DFT results

| crystal | space group | case | expt. | method | remark | result |
|---|---|---|---|---|---|---|
| Ni2Cu3Al2In3 | Cm | - | - | MACE-MPA-0 (machine-learned potential) | - | polycrystalline shear wave velocity 2.396 km/s; Debye characteristic temperature from elastic data 318.4 K |
| tetragonal strontium hafnium oxide | - | gold-for-hafnium substitution, on 1 of 8 sublattice sites | undoped SrHfO3 (cubic perovskite, Pm-3m): band gap 6.1 eV | hybrid DFT (HSE06) | doubtful: the run may have ended in a false, metastable or unconverged electronic or spin state | calculated largest Eg near the Fermi energy 2.172 eV; calculated energy gap between occupied and unoccupied states 0.000 eV; net magnetic moment of the simulation cell (spin only) 0.500 μ_B; largest local spin magnetic moment μ_spin 0.223 μ_B |
| A15 Nb3Ir | - | lithium-for-niobium substitution, on 1 of 24 sublattice sites | - | DFT-PBEsol | - | DOS within ~0.4 eV of EF 0.733 states/eV per atom |
| purple gold (AuAl2) | - | (311) surface plane, slab thickness = 5.4 Å | bulk AuAl2 (Fm-3m): band gap 0 eV (a metal, no gap) | DFT (r2SCAN) | - | calculated bandgap energy 0.0 eV |
| Zr4ZnInC2 | P-6m2 | gallium-for-zinc substitution, on 1 of 4 sublattice sites | - | DFT-PBEsol | - | substitutional energy -1.0 eV |
| TiCoAgAl | P4mm | (110) surface plane, slab thickness = 16.1 Å | - | DFT (r2SCAN) | - | ⟨dNN⟩ 2.512 angstrom; height difference between the highest and lowest nuclei in the film 14.32 angstrom; smallest interatomic separation 2.312 angstrom |
| Sr2NiCuP2 | P-6m2 | (11-20) surface plane, slab thickness = 4.0 Å | - | DFT-PBEsol | - | calculated bandgap energy 0.0 eV |
| Sc4Rh3Cu | P4/mmm | (110) surface plane, slab thickness = 6.7 Å | - | DFT (r2SCAN) | - | E_surf 1.6 J/m^2 |
| barium holmium niobate | Fm-3m | - | - | DFT (r2SCAN) | - | largest local spin magnetic moment μ_spin 3.880 μ_B |
| HfZrCSi | - | (110) film, about 12 Å thick (on the ordered crystal's own axes), with Ge for the outermost Si | - | MS-B86bl | - | vacuum work function 4.5 eV |
| dicobalt boride | I4/mcm | (100) surface plane, slab thickness = 7.4 Å | - | DFT-PBEsol | - | total magnetic moment per atom 0.7 μ_B/atom |
| tellurium(VI) oxide | C2/m | atomically thin sheet, 2 ML | - | rVV10 | - | electron affinity 7.2 eV |
| Al3PAsSb | C2221 | - | - | r2SCAN+D3(BJ) | doubtful: it includes the strain energy of another functional's geometry | formation energy per atom -0.5 eV/atom |
| Na5AuBr2Cl2 | C2/m | - | - | DFT (r2SCAN) | - | electron effective mass 0.62 m0 |
| U3WN8 | Pm-3m | - | - | DFT-PBEsol | - | electron effective mass 0.85 m0 |
| Ba2NiP | R3m | Sr substituting for Ba (site 2 of 2), 1 in 14 | - | DFT-PBEsol | - | substitutional energy 0.0 eV |
| TaNb2Fe8Al | P3m1 | - | - | DFT (r2SCAN) | - | DOS within ~0.4 eV of EF 0.763 states/eV per atom; spin polarization ratio near the Fermi energy 19.76 %; largest local spin magnetic moment μ_spin 2.498 μ_B |
| Zr2AgZn6 | P6/mmm | (10-10) surface plane, slab thickness = 13.1 Å | - | DFT (r2SCAN) | - | E_surf 1.7 J/m^2 |
| ordered In0.625Al0.375P0.625As0.375 | P3m1 | selenium-for-arsenic substitution (site 1 of 3), on 1 of 9 sublattice sites | - | DFT (r2SCAN) | - | a-axis lattice constant 4.103 angstrom; c-axis length 27.08 angstrom; avg. dopant–NN distance (4 neighbors) 2.650 angstrom; change in average atomic volume 0.261 % |
| Ti3Pt2PdZn2Al | Amm2 | (010) surface plane, slab thickness = 12.8 Å | - | DFT-PBEsol | - | E_surf 2.4 J/m^2 |
| InGa2BP4 | Amm2 | - | - | SevenNet-l3i5 (machine-learned potential) | - | average volume per atom 20 Å^3/atom |
| BaCuAs | I41md | - | - | DFT (r2SCAN) | - | a-axis lattice constant 4.464 angstrom; c-axis length 14.99 angstrom |
| Ti3SiN2 | P63/mmc | Ge substituting for Si, 1 in 8 | - | DFT-PBEsol | - | substitutional energy 0.1 eV |
| KScS2 | R-3m | - | - | DD-RSH-CAM | - | calculated largest Eg near the Fermi energy 3.543 eV; calculated energy gap between occupied and unoccupied states 3.543 eV |
| Be2Hf | P6/mmm | (11-20) surface plane, slab thickness = 5.6 Å | - | DFT-PBEsol | - | vacuum work function 4.4 eV |
| germanium disulphide | Pc | silicon-for-germanium substitution (site 5 of 6), on 1 of 12 sublattice sites | undoped GeS2 (phase not stated): band gap 3.4 eV | hybrid DFT (HSE06) | - | calculated largest Eg near the Fermi energy 3.566 eV; calculated energy gap between occupied and unoccupied states 3.566 eV |
| UWN4 | P4/mmm | - | - | DFT (r2SCAN) | - | DOS within ~0.4 eV of EF 0.322 states/eV per atom; mixing energy relative to UN2 and WN2 in the Fm-3m structure 82.06 meV per atom |
| trilithium tantalate | C2/m | neutral oxygen vacancy (next to 5 Li and 1 Ta), 48 atoms per supercell | undoped Li3TaO4 (alloy, Fm-3m): band gap 4.65 eV | revPBE0 | doubtful: the moment doesn't fit the electron count, so bands are partly filled on this k-mesh | calculated largest Eg near the Fermi energy 3.234 eV; calculated energy gap between occupied and unoccupied states 0.000 eV; net magnetic moment of the simulation cell (spin only) 1 μ_B; largest local spin magnetic moment μ_spin 0.206 μ_B |
| Cd2P2O7 | P-1 | neutral P vacancy (site 2 of 2), 44-atom cell, from the pure elements | - | r2SCAN+D4 | doubtful: it includes the strain energy of another functional's geometry | formation enthalpy 11.8 eV |
| SnGe2 | I-4m2 | (100) surface plane, 6.3 Å film with H-terminated surfaces | - | DFT-PBEsol | - | surface energy referenced to the bulk and molecular H2 0.376 J/m^2 |
| HfCoSi3 | Cmmm | (100) surface, 5.7 Å film | - | DFT-PBEsol | - | calculated bandgap energy 0.0 eV |
| Zr3RhCo2Ga3 | P-62m | (10-10) surface, 18.0 Å film | - | hybrid DFT (HSE06) | - | vacuum work function 4.0 eV |